TiTaCu6 (Pmm2) by PET-OMAD-S (machine-learned potential) => volume 12.7 Å³/atom
Mn3RhN (Pm-3m), pressure: 6 GPa by PBE+rVV10L (remark: without LO-TO splitting) => highest zone-center phonon 623 cm-1
briartite (Cu2FeGeS4) by PBE+rVV10L => density of states within about 0.2 eV of the Fermi level 0.276 states/eV per atom, spin polarisation near the Fermi level -38.46 %, largest spin moment on one atom 2.991 μB [lab value: ordered moment = 3.5 μB (for Fe, 4.2 K, powder neutron diffraction)]
Al7CCl12 (R-3), pressure: 8 GPa by DFT-PBE => volume 18.0 Å³/atom
NiCu3Al4 (Pmmm), +1.2% axial strain in the [100] direction by DFT-PBE (remark: doubtful: the k-mesh, or the interpolation on it, may be too coarse) => density of states within about 0.2 eV of the Fermi level 0.211 states/eV per atom
Zr2Ti2Te3Se5, two-dimensional structure by DFT-PBE => lattice constant a 7.428 Å, lattice constant b 12.98 Å, mean distance to the nearest neighbour 2.635 Å, height between the outermost atoms 3.783 Å
Si2GeO6 (C2) by PBE+U => volume 13.0 Å³/atom
Al4Se3S (P3m1), +0.8% (0001) biaxial strain by PBE+D3(BJ) => lattice constant a 3.713 Å, lattice constant c 16.05 Å, density 3.265 g/cm³, mean distance to the nearest neighbour 2.426 Å, shortest distance from Se to its first shell of neighbours 2.447 Å, longest distance from Se to its first shell of neighbours 2.448 Å
orthorhombic CrVO4 (Cmcm) by DFT (r2SCAN) => density 4.005 g/cm³, mean distance to the nearest neighbour 1.754 Å, lattice constant a 5.560 Å, lattice constant b 8.246 Å, lattice constant c 6.038 Å, mean distance from the V site to its 4 nearest neighbours 1.727 Å [lab value: a = 5.589, b = 8.252, c = 5.993 Å (on the paper's own axes)]
VReSe2S2, two-dimensional structure, uniaxial strain of +0.5% in the sheet plane, transverse to the shortest primitive vector by DFT-PBE => lattice constant a 3.195 Å, lattice constant b 5.577 Å, mean distance to the nearest neighbour 2.401 Å, height between the outermost atoms 3.371 Å, shortest distance from S to its first shell of neighbours 2.345 Å, longest distance from S to its first shell of neighbours 2.381 Å
Pt3PdGe2Si2 (Pm), pressure: 8 GPa by DFT-PBEsol => theoretical band gap 0.00 eV
HfNi6Ge3Si3 (P-6m2), -2.25% (0001) biaxial strain by DFT-PBEsol => strain normal to the (0001) plane 1.332 %
Zr3S2Se2Te2 (C2/m) by DFT-PBEsol (remark: doubtful) => density of states within about 0.2 eV of the Fermi level 0.153 states/eV per atom
hcp Li (P6_3/mmc) by PBE+D3(BJ) (remark: doubtful: it includes the strain energy of another functional's geometry) => energy relative to the fcc structure 0.54 meV/atom
In2CS (R3m) by HSE06+D3(BJ) => theoretical band gap 0.41 eV
GeSb2Te4 (I-4m2) by RPBE (remark: doubtful: it includes the strain energy of another functional's geometry) => formation energy 0.00 eV/atom [lab value: GeSb2Te4 (layered tetradymite-like, R-3m): formation enthalpy = -79.14 kJ/mol (298 K, silver-saturated, extrapolated from 455-505 K, EMF of galvanic cells)]